{"compound": "Sr₄AgCu₃", "space_group": "Pmm2, No. 25", "system": "+1% strain applied along the [100] axis", "method": "DFT (r2SCAN)", "density of states within about 0.2 eV of the Fermi level [states/eV per atom]": 0.539, "energy relative to the unstrained cell [meV/atom]": 0.117, "uniaxial stress, positive in tension [GPa]": 0.289}
{"compound": "Ti3Pb", "space_group": "Pm-3m", "method": "DFT (r2SCAN)", "density of states within about 0.2 eV of the Fermi level [states/eV per atom]": 1.313, "mean Fermi velocity [10⁵ m/s]": 1.883}
{"compound": "ZrTiIr4Cu2", "space_group": "P4/mmm", "system": "+1% biaxial strain in the (100) plane", "method": "DFT-PBEsol", "density of states within about 0.4 eV of the Fermi level [states/eV per atom]": 0.712, "energy relative to the unstrained cell [meV/atom]": 2.605, "mean in-plane stress, positive in tension [GPa]": 3.291}
{"compound": "Fe₄TiSi₃", "space_group": "P4/mmm, No. 123", "system": "+1% (001) biaxial strain", "method": "DFT (LDA)", "density of states within about 0.2 eV of the Fermi level [states/eV per atom]": 0.279}
{"compound": "BaYAgTe₃", "space_group": "Cmcm, No. 63", "experimental value": "a = 4.477, b = 14.856, c = 11.336 Å (diffraction, on the paper's own axes)", "method": "DFT-PBEsol", "lattice constant a [Å]": 4.448, "lattice constant b [Å]": 14.81, "lattice constant c [Å]": 11.27, "density [g/cm³]": 6.414, "mean distance to the nearest neighbour [Å]": 2.924}
{"compound": "Ag5SbO4Te", "space_group": "P4/nmm", "method": "DFT (r2SCAN)", "density [g/cm³]": 7.147, "mean distance to the nearest neighbour [Å]": 2.184, "lattice constant a [Å]": 7.349, "lattice constant c [Å]": 7.338, "mean distance from the Te site to its 4 nearest neighbours [Å]": 2.679}
{"compound": "SiNH₆F", "space_group": "R3m, No. 160", "method": "HSE06+D3", "computed band gap [eV]": 6.6}
{"compound": "SrBiFeNbO₆", "space_group": "R3, No. 146", "system": "-2.25% (0001) biaxial strain", "method": "rSCAN", "computed band gap [eV]": 0.2}
{"compound": "Mo₂Au", "space_group": "I4/mmm, No. 139", "system": "at a pressure of 20 GPa", "method": "mBEEF", "computed band gap [eV]": 0.0}
{"compound": "HgGeTe", "space_group": "C2/m, No. 12", "method": "DFT-PBEsol", "volume [Å³/atom]": 29}
{"compound": "SnPTe₃", "space_group": "P2₁/m, No. 11", "system": "using the SnAsTe₃ cell parameters", "method": "DFT-PBEsol", "reflectance at 589 nm [%]": 58.80, "refractive index at 589 nm": 3.979, "extinction coefficient at 589 nm": 3.720, "refractive index at 193 nm": 0.913, "extinction coefficient at 193 nm": 1.978}
{"compound": "Sc₄P₃Bi", "space_group": "Pm3̄m, No. 221", "method": "DFT (r2SCAN)", "formation energy [eV/atom]": -1.3}
{"compound": "NpRh₂Ge₂", "space_group": "I4/mmm, No. 139", "method": "BEEF-vdW", "remark": "doubtful: the cells may be in different spin or electronic states, so their differences needn't come from the stated change", "magnetic moment [μB/atom]": 0.9}
{"compound": "KBiSTe", "space_group": "R3m, No. 160", "method": "DFT (LDA)", "formation energy [eV/atom]": -0.8}
{"compound": "Ag₅Li₃", "space_group": "P4/mmm, No. 123", "system": "+0.5% (110) biaxial strain", "method": "hybrid DFT (HSE06)", "computed band gap [eV]": 0.0}
{"compound": "Sc₂CdGa₂", "space_group": "P4/mbm, No. 127", "method": "SevenNet-l3i5 (machine-learned potential)", "lowest optical phonon at the zone centre (negative if imaginary) [cm⁻¹]": 58.90}
{"compound": "ordered In₀.₇₅Ga₀.₂₅P₀.₂₅As₀.₇₅", "space_group": "Cm, No. 8", "system": "-2% (001) biaxial strain", "method": "DFT-PBEsol", "computed band gap [eV]": 0.0}
{"compound": "Li₂TlGaSe₄", "space_group": "I4̄2m, No. 121", "method": "vdW-DF2", "hole mass (harmonic mean over directions) [m_e]": 0.340}
{"compound": "Cd₅Sn₃", "space_group": "P4/mmm, No. 123", "method": "DFT-PBEsol", "volume [Å³/atom]": 23}
{"compound": "Ga₃Sb₂", "space_group": "R3̄m, No. 166", "method": "MACE-MPA-0 (machine-learned potential)", "volume [Å³/atom]": 23}
{"compound": "Cu2ZrTe3", "space_group": "P21/m", "method": "DFT (LDA)", "density of states within about 0.4 eV of the Fermi level [states/eV per atom]": 0.174}
{"compound": "Cd₂Al₂Se₃Te₂", "space_group": "P3̄m1, No. 164", "method": "PET-OMAD-S+D3(BJ) (machine-learned potential)", "bulk modulus [GPa]": 45}
{"compound": "Pu₂Rh₂In", "space_group": "P4/mbm, No. 127", "method": "DFT (r2SCAN)", "density of states within about 0.2 eV of the Fermi level [states/eV per atom]": 1.347, "spin polarisation near the Fermi level [%]": 69.38, "largest spin moment on one atom [μB]": 4.947}
{"compound": "AlCo2Cu5", "space_group": "C2/m", "method": "DFT (r2SCAN)", "remark": "doubtful: it includes the strain energy of another functional's geometry", "formation energy [eV/atom]": 0.0}
{"compound": "SrZrSb", "space_group": "I4/mmm", "system": "+1.2% biaxial strain in the (001) plane", "method": "DFT (r2SCAN)", "strain normal to the (001) plane [%]": -1.016}
{"compound": "Ag₄Co", "space_group": "Ibam, No. 72", "system": "+1.5% strain applied along the [100] axis", "method": "DFT-PBEsol", "longest distance from Ag to its first shell of neighbours [Å]": 3.256, "mean transverse strain [%]": -0.585}
{"compound": "CaMgPH", "space_group": "R3̄m, No. 166", "system": "-1% (0001) biaxial strain", "method": "TPSS", "hole mass (harmonic mean over directions) [m_e]": 0.460, "energy relative to the unstrained cell [meV/atom]": 1.666, "mean in-plane stress, positive in tension [GPa]": -1.335}
{"compound": "Mo₄Mn₅CrFe₂", "space_group": "C2/m, No. 12", "method": "SevenNet-l3i5 (machine-learned potential)", "formation energy [eV/atom]": 0.0}
{"compound": "AcRuCoO₆", "space_group": "P312, No. 149", "system": "-3% (101̄0) biaxial strain", "method": "vdW-DF2", "magnetic moment [μB/atom]": 0.2}
{"compound": "C4H16Cl4FeN2", "space_group": "P21/c", "method": "TM", "largest spin moment on one atom [μB]": 3.446}
{"compound": "CoNi₃Fe₂", "space_group": "P3m1, No. 156", "method": "MACE-MPA-0 (machine-learned potential)", "elastic constant C44 [GPa]": 65.83, "Poisson's ratio (Hill average)": 0.314, "longitudinal speed of sound in a polycrystal [km/s]": 5.748, "transverse speed of sound in a polycrystal [km/s]": 2.993, "elastic Debye temperature [K]": 443.2}
{"compound": "K3VTe4", "space_group": "I-43m", "method": "r2SCAN+D3(BJ)-ATM", "hole mass (harmonic mean over directions) [m_e]": 0.617}